CaLaNi₂Si₄ (space group Amm2) / DFT (PBEsol) / volume: 17.0 Å³ per atom
MgCd₆Se₅Te₂ (space group R3m) / DFT (PBEsol) / volume: 29.7 Å³ per atom
SnF₄ (space group C2/c), at 4 GPa / vdW-DF / volume: 11.7 Å³ per atom [experimental value: SnF4 (I4/mmm) at ambient pressure: volume 13.01 Å³/atom (diffraction)]
Cr₃Ge (space group Fm-3m) / WC (remark: doubtful) / density of states within about 0.2 eV of the Fermi level: 0.851 states/eV per atom / mean Fermi velocity: 2.195 10⁵ m/s / spin polarisation near the Fermi level: -51.27 % / largest spin moment on one atom: 1.370 μB
ZnSb2Te (space group R3m) / HSE06+D3(BJ) / mean electron effective mass: 0.19 electron masses
HfTaV₂O₆ (space group R3), at 20 GPa / v2-sregTM / net magnetic moment: 0.10 μB per atom
CdHgZn2Te4 (space group Pm), +2.4% biaxial strain in the (001) plane, other dimensions held / Stillinger-Weber (force field) / energy relative to the unstrained cell: 11.71 meV/atom / mean in-plane stress, positive in tension: 2.436 GPa
Heusler TaCo₂Al / MVS / net magnetic moment: 0.50 μB per atom [experimental value: saturation moment per atom 0.375 μB (L2_1)]
In3Ga4P4As3 (space group R3m) / DFT (PBEsol) / formation energy: -0.26 eV per atom
RbPdF₆ (space group R-3m) / DFT-LDA (remark: doubtful: it includes the strain energy of another functional's geometry) / formation energy: -1.79 eV per atom
YTa7O19 (space group P-6c2), +1% biaxial strain in the (0001) plane / HSE06 hybrid DFT / theoretical smallest direct gap: 4.813 eV
AsOF (space group P2₁), +1% biaxial strain in the (010) plane / HSE06+D3(BJ) / theoretical smallest direct gap: 5.673 eV
HgZn₅S₅Se (space group P3m1) / HLE17 / mean electron effective mass: 0.26 electron masses
MoZrTi₂O₈ (space group P422) / CHGNet 0.3.0 (machine-learned potential) / shear modulus (Hill average): 39.32 GPa / Young's modulus (Hill average): 111.8 GPa / elastic constant C11: 309.9 GPa / elastic constant C12: 211.3 GPa / elastic constant C13: 174.3 GPa / elastic constant C33: 393.8 GPa
CsCl-type CoSi (space group Pm-3m), -1.5% biaxial strain in the (001) plane / WC (remark: doubtful) / energy relative to the unstrained cell: -3.563 meV/atom
Cd₆LaSc (space group P4/mmm), +0.8% biaxial strain in the (001) plane / PET-OMAD-S (machine-learned potential) / volume: 22.6 Å³ per atom
Lu₂NO (space group Fd-3m) / BEEF-vdW (remark: doubtful: it includes the strain energy of another functional's geometry) / energy relative to the R-3m order: 0.334 meV/atom
ZrB₁₂ (space group Fm-3m) / PET-OMat-S (machine-learned potential) / volume: 7.8 Å³ per atom [experimental value: volume 7.82 Å³/atom (293 K, diffraction)]
ordered Sn₀.₇₅Ge₀.₂₅O₂ (space group C222) / HSE06+BSE / refractive index at 589 nm with excitons: 1.998
PbCd₂SeTe₂ (space group P3m1), at 0.5 GPa / LC-ωPBE / theoretical smallest direct gap: 5.471 eV
HMnOI (space group Cmc21) / HSE06 hybrid DFT / largest spin moment on one atom: 4.581 μB
TiIr (space group P4/mmm), -2.4% uniaxial strain along [001] / vdW-DF-cx / volume: 14.6 Å³ per atom [experimental value: unstrained TiIr (P4/mmm): volume 15.21 Å³/atom (diffraction)]
Ca4Zn2N2AsP (space group Pm) / MACE-MPA-0+D3(BJ) (machine-learned potential) / lowest optical phonon at the zone centre (negative if imaginary): 71.56 cm⁻¹
Mg3Al2S6 (space group R3) / HSE06 hybrid DFT / theoretical smallest direct gap: 4.139 eV / shear modulus (Hill average): 20.69 GPa / Young's modulus (Hill average): 53.42 GPa / elastic constant C11: 68.38 GPa / elastic constant C12: 28.14 GPa / elastic constant C13: 27.54 GPa